Computed values

* GdGaO$_{3}$ (space group Pnma, #62): r²SCAN modulus of rigidity (G) 91 GPa, Young's modulus (Y) 235 GPa
* chalcopyrite CdSiAs$_{2}$: r2SCAN+rVV10 V/N 24 Å³/atom
* Sr$_{3}$NiAs$_{2}$S$_{2}$ (space group Cmcm, #63): r²SCAN magnetic moment 0.0 Bohr magnetons per atom
* Rb$_{2}$GdScO$_{4}$ (space group P$\bar{3}$1m, #162), gap: HSE06, wavelength: 589, thickness: 500: r2SCAN+rVV10 with independent particles and HSE06's gap, at 589 nm refractive index n at 589 nm (below the direct band gap) 1.92, double refraction at 589 nm (if that is longer than the direct-gap wavelength) 0.075
* ScZr3C3Br2 (space group P2/m), (001) surface: r²SCAN surface energy per unit area 0.0 J m⁻²
* BaCoGaGe$_{2}$ (space group I4mm, #107): r²SCAN V/N 21 Å³/atom
* ordered Mg$_{0.8}$Cd$_{0.2}$O (space group I4/m, #87): r²SCAN V/N 10 Å³/atom
* Ba$_{16}$Ag$_{15}$Sb$_{15}$PH (space group Cm, #8): HSEsol calculated bandgap 0.5 eV
* Co$_{5}$Ni$_{2}$Pt$_{5}$ (001) surface (space group P$\bar{1}$, #2): r²SCAN surface energy per unit area 1.6 J m⁻²
* LiAg$_{5}$Br$_{6}$ (space group P3m1, #156), spin-restricted: r2SCAN+D4 V/N 27 Å³/atom
* α-MgSO$_{4}$: r²SCAN D$_{calc}$ 3.02 g/cm^3, formation energy with respect to competing phases -79 meV atom⁻¹, cohesive energy (E$_{coh}$) 4.79 eV atom⁻¹ [experiment: density = 2.96 g/cm³ (orthorhombic); MgSO4 (phase not stated): cohesive energy = 2708.1 kJ/mol (298 K)]
* Ni$_{16}$Ge$_{14}$BAs (210) surface (space group Pm, #6), spin-restricted: r²SCAN surface energy per unit area 1.4 J m⁻²
* BaThS$_{3}$ (space group Pnma, #62), start: r²SCAN: G0W0 from r2SCAN lowest direct QP gap from one-shot GW starting from r2SCAN 2.78 eV, difference between the direct and fundamental band gaps (G0W0 from r2SCAN) 0.00 eV
* Mg$_{7}$Cd$_{5}$O$_{12}$ (space group P$\bar{3}$m1, #164): r²SCAN magnetic moment 0.0 Bohr magnetons per atom
* VRe2 (space group I4/mmm): r²SCAN (remark: with spin-orbit coupling) formation energy with respect to competing phases 52 meV atom⁻¹
* CaSiTeO$_{6}$ (space group P$\bar{6}$c2, #188): a hybrid's calculation of manganese's light (HSE06 ΔSCF on r2SCAN+U's structure, scaled to measurement) E$_{em}$(Mn²⁺) 2.19 eV
* PbLu$_{15}$W$_{7}$TcO$_{48}$ (space group P1, #1): r2SCANh V/N 12 Å³/atom
* ScAlV$_{2}$O$_{6}$ (space group R3, #146): HSE06 magnetic moment 0.0 Bohr magnetons per atom
* Al3VO6 (space group R-3): r²SCAN modulus of rigidity (G) 149 GPa, Young's modulus (Y) 372 GPa
* Bi$_{10}$Se$_{3}$ (space group R$\bar{3}$m, #166): r2SCAN+rVV10 modulus of rigidity (G) 19 GPa, Young's modulus (Y) 48 GPa
* Lu$_{8}$Si$_{4}$O$_{19}$(O$_{2}$) (space group P1, #1): DD-r2SCANH with spin-orbit coupling DD-r²SCANH direct–fundamental gap difference E$_{g}$,dir − E$_{g}$ 0.05 eV
* Pt$_{2}$Cu$_{3}$Be$_{12}$Ge (space group Imm2, #44): r²SCAN modulus of rigidity (G) 121 GPa, Young's modulus (Y) 288 GPa
* HgBeSe$_{2}$ (space group I$\bar{4}$2d, #122): r²SCAN ε$_{∞}$ (r2SCAN) 7.86
* Mg$_{3}$Ga$_{4}$Al$_{2}$Te$_{12}$ (space group P1, #1): r²SCAN D$_{calc}$ 4.39 g/cm^3, cohesive energy (E$_{coh}$) 3.05 eV atom⁻¹
* ZnNb$_{4}$S$_{8}$ (space group F$\bar{4}$3m, #216): r²SCAN calculated bandgap 0.2 eV
* ordered Cd$_{0.5}$Zn$_{0.5}$SnO$_{3}$ (space group P$\bar{1}$, #2): HSEsol ΔH$_{f}$ -1.6 eV atom⁻¹
* Cs$_{3}$Tb$_{2}$Te$_{2}$BrCl$_{4}$ (010) surface (space group Pmmn, #59), against: Si: band alignment (HSE06, as a correction to r2SCAN+rVV10) (remark: 4f levels left out) HSE06 conduction-band discontinuity ΔE$_{C}$ at the lowest-energy face with respect to silicon 1.96 eV, HSE06 hole injection barrier from silicon at the most stable surface -0.41 eV, HSE06 limiting injection barrier from Si -0.41 eV
* TaAg3Po4 (space group P-43m): r2SCAN+rVV10 ΔH$_{f}$ 0.0 eV atom⁻¹
* beta-Li$_{3}$PO$_{4}$ (space group Pmn2$_{1}$, #31), hydrogen interstitial: derived from HSE06, and from the study of a defect (r2SCAN, against HSE06's band edges) ΔE$_{f}$(H⁺) for E$_{F}$ at the donor level of hydrogen 3.28 eV
* KPt$_{63}$ (space group Fm$\bar{3}$m, #225): r²SCAN D$_{calc}$ 20.78 g/cm^3, formation energy with respect to competing phases 52 meV atom⁻¹, cohesive energy (E$_{coh}$) 5.57 eV atom⁻¹, N(E$_{F}$) 1.65 per eV per atom
* Pt$_{4}$AlSnGe$_{2}$ (100) surface (space group Cmc2$_{1}$, #36): r²SCAN surface energy per unit area 1.1 J m⁻²
* CaPbBi$_{2}$Mn$_{4}$Al$_{2}$O$_{16}$ (space group Pm, #6): r2SCAN+rVV10 D$_{calc}$ 6.35 g/cm^3, formation energy with respect to competing phases 32 meV atom⁻¹, cohesive energy (E$_{coh}$) 5.21 eV atom⁻¹